{"formula": "monoclinic Al2Ag2SeS3", "sg": "C2/m, No. 12", "case": "lattice fixed to that of In2Al2SeS3", "xc": "DFT-HSE06", "calculated band-gap energy [eV]": 3.04}
{"formula": "CaCo2As2", "sg": "I4/mmm", "xc": "HISS", "average volume per atom [A^3/atom]": 15.9}
{"formula": "monoclinic WNbS2Se2", "sg": "Pm, No. 6", "case": "ε_biax = -0.8% in the (001) plane", "xc": "DFT (LDA)", "DOS within ~0.4 eV of EF [states/eV per atom]": 0.390}
{"formula": "Te3Se4", "sg": "C2/m", "xc": "vdW-DF3-opt2", "DOS within ~0.2 eV of EF [states/eV per atom]": 0.145}
{"formula": "triclinic C4H4O2", "sg": "P-1, No. 2", "xc": "DFT (LDA)", "remark": "doubtful", "orientationally averaged effective hole mass (harmonic average) [m0]": 3.338}
{"formula": "orthorhombic Al7Cu4Co", "sg": "Cmm2, No. 35", "case": "at 4 GPa", "xc": "DFT-r2SCAN", "unit-cell edge length a [Å]": 4.604, "unit-cell parameter b [Å]": 8.270, "c-axis lattice parameter [Å]": 8.414, "mass density [g cm⁻³]": 5.204, "average distance from each atom to its closest neighbor [Å]": 2.384, "distance from copper to the closest atom in its first coordination shell [Å]": 2.302}
{"formula": "trigonal Pb2SrTe3", "sg": "P-3m1, No. 164", "xc": "DFT-PBEsol", "remark": "without LO-TO splitting", "highest phonon wavenumber at q = 0 (without LO–TO splitting) [cm⁻¹]": 136}
{"formula": "trigonal Pt3S2Se2Te2", "sg": "P3m1, No. 156", "case": "uniaxial [11-20] strain of +3%, laterally clamped", "xc": "LAK", "remark": "doubtful: the k-mesh, or the interpolation on it, may be too coarse", "DOS within ~0.2 eV of EF [states/eV per atom]": 0.199}
{"formula": "tetragonal InCuCo", "sg": "I4mm, No. 107", "case": "at 12 GPa", "xc": "DFT-HSE06", "calculated band-gap energy [eV]": 0.00}
{"formula": "B2 TiNi", "sg": "Pm-3m, No. 221", "case": "at 16 GPa", "xc": "DFT-r2SCAN", "average volume per atom [A^3/atom]": 12.3, "measured": "TiNi (P21/m) at ambient pressure: volume = 13.73 Å³/atom (diffraction)"}
{"formula": "MgCoZn2O6", "sg": "R3", "case": "at 5 GPa", "xc": "DFT-r2SCAN", "average volume per atom [A^3/atom]": 9.5}
{"formula": "hexagonal Pt7Mo", "sg": "P-6m2, No. 187", "xc": "HISS", "bulk modulus B0 [GPa]": 295}